NaRbSe (No. 129) by r²SCAN → heat of formation -1.0 eV/atom
Sc2In3GaN6 (No. 12) by r²SCAN → atomic volume 12 A^3/atom
rhombohedral Bi2Te3, -1.2% uniaxial deformation along [1-100] by rVV10 (remark: without LO-TO splitting) → top zone-centre optical mode 134 1/cm; vs expt.: unstrained Bi2Te3 (R-3m): highest zone-centre phonon = 134 cm⁻¹ (single crystal, 298 K, A1g Raman mode, bulk, Raman spectroscopy)
monoclinic Cu2SiS3 by GW (G₀W₀@r2SCAN) → calculated lowest direct bandgap 1.924 eV; vs expt.: band gap = 2.56 eV (powder)
MgCdZn2 (I4/mmm), on the lattice of MgAuZn2 by SCAN → DOS near E_F (about ±0.2 eV) 0.261 states/eV per atom, Fermi velocity averaged over the Fermi surface 12.08 10⁵ m/s
Ba2LaRuO6 (No. 148), +1.5% biaxial strain parallel to (0001), zero out-of-plane strain by HISS (remark: not the ground state; without LO-TO splitting) → top zone-centre optical mode 763 1/cm
Ga2AlN2P (No. 156), (11-20)-plane biaxial strain: -2% by mTASK → DOS near E_F (about ±0.2 eV) 0.029 states/eV per atom
AuMg4 (I4/mmm) by MACE-MPA-0 (machine-learned potential) → lowest optical-branch frequency at the BZ center (negative for an imaginary mode) 66.30 1/cm
Pt2Ga2Al (No. 164) by r²SCAN → DOS near E_F (about ±0.2 eV) 0.174 states/eV per atom, direction-averaged Drude plasma frequency 5.614 eV, unscreened plasma energy in the basal plane 5.997 eV, intraband plasma frequency ω_p (E ∥ c) 4.757 eV, directionally averaged resistivity–mean free path product 16.65 10⁻¹⁶ Ω m², basal-plane ρλ 14.58 10⁻¹⁶ Ω m²
chalcopyrite ZnSnP2 (I-42d), at 3 GPa by r²SCAN → cell parameter a 5.577 Å, c lattice constant 11.19 Å, density 4.697 g/cc, average nearest-neighbor distance ⟨d_NN⟩ 2.383 Å, min. P–1NN distance 2.346 Å, maximum distance from P to its first-shell neighbors 2.493 Å; vs expt.: ZnSnP2 (chalcopyrite, I-42d) at ambient pressure: a = 5.65, c = 11.3 Å (298 K), density = 4.52 g/cm³ (298 K, X-ray)
Hf3Ni6Zn2Ga (Immm) by r2SCAN+rVV10 (remark: doubtful: it includes the strain energy of another functional's geometry) → heat of formation -0.5 eV/atom
CsLiSnF6 (No. 149) by SevenNet-0 (machine-learned potential) → elastic tensor component C44 9.80 GPa, polycrystalline Poisson's ratio ν (Hill average) 0.303, longitudinal wave velocity of the polycrystalline aggregate 3.097 km/s, polycrystalline transverse sound velocity 1.648 km/s, Debye temperature from elastic wave velocities 205.1 K
ordered AgSn0.5Ge0.5Te2 (No. 42) by GGA-PBEsol → Debye temperature from elastic wave velocities 148.4 K
cubic diamond (C), -1.2% uniaxial deformation along [111] by LDA → ε_s 6; vs expt.: unstrained C (cubic, Fd-3m): static permittivity = 5.7
BaNi2Ti2O7 (No. 139) by HISS (remark: not the ground state) → magnetic moment 0.3 μB per atom
Rb2K3AgO2Te (Pmm2) by SCAN+rVV10 → heat of formation -1.2 eV/atom
Ti2N (No. 164), strained +3.6% in shear between [11-20] and [1-100] by WC → DOS near E_F (about ±0.2 eV) 1.055 states/eV per atom, Fermi velocity averaged over the Fermi surface 2.141 10⁵ m/s, E(ε) − E(0) 7.262 meV per atom, shear stress 5.497 GPa
K2NiF4-type Rb2MgF4 by r2SCAN+D3(BJ) → atomic volume 16 A^3/atom
Al2O3 (P63/mmc) by GGA-PBEsol → lowest optical-branch frequency at the BZ center (negative for an imaginary mode) 154.0 1/cm
Au3LiZn2 (P4/mmm) by r²SCAN → density 13.18 g/cc, average nearest-neighbor distance ⟨d_NN⟩ 2.701 Å, mean bond length at the Li site for 12-fold coordination 2.824 Å
AlHfTaO6 (P42nm) by r2SCAN+D3(BJ)-ATM → ε_s 25
KAsF6 (No. 148) by SevenNet-0 (machine-learned potential) → heat of formation -2.4 eV/atom
GeTiO4 (No. 9), in the unit cell of GeSiO4 by HSE → calculated lowest direct bandgap 6.172 eV
hexagonal ZnSe, +0.5% uniaxial deformation along [11-20] by PBEsol+U → E(ε) − E(0) 0.133 meV per atom, uniaxial stress (+ tensile, − compressive) 0.378 GPa
PbSi2Ge3 (P3m1) by GGA-PBEsol → lowest optical-branch frequency at the BZ center (negative for an imaginary mode) 21.90 1/cm
LiYBr4 (No. 12) by rVV10 (remark: doubtful) → harmonic average of the effective mass of holes over crystal directions 1.120 m0
Pd3In (No. 71) by r2SCAN+rVV10 → DOS near E_F (about ±0.4 eV) 0.469 states/eV per atom
Ba2HgO2Cl2 (No. 12) by MACE-MPA-0+D3(BJ) (machine-learned potential) → lowest optical-branch frequency at the BZ center (negative for an imaginary mode) 67.83 1/cm
Sr2Au4ZnAgAl4 (No. 12), at a pressure of 1 GPa by GGA-PBEsol → lowest optical-branch frequency at the BZ center (negative for an imaginary mode) 43.86 1/cm
MgYScAl (No. 216) by rSCAN → heat of formation -0.3 eV/atom
Ti3Cu2Al3 (No. 156) by EAM (force field) → elastic tensor component C11 42.53 GPa, elastic tensor component C12 124.0 GPa, elastic tensor component C13 46.21 GPa, elastic tensor component C33 143.0 GPa, elastic tensor component C44 -11.42 GPa
CdNiC2O6 (No. 148), (0001)-plane biaxial strain: +1% by r²SCAN → magnetic moment 0.2 μB per atom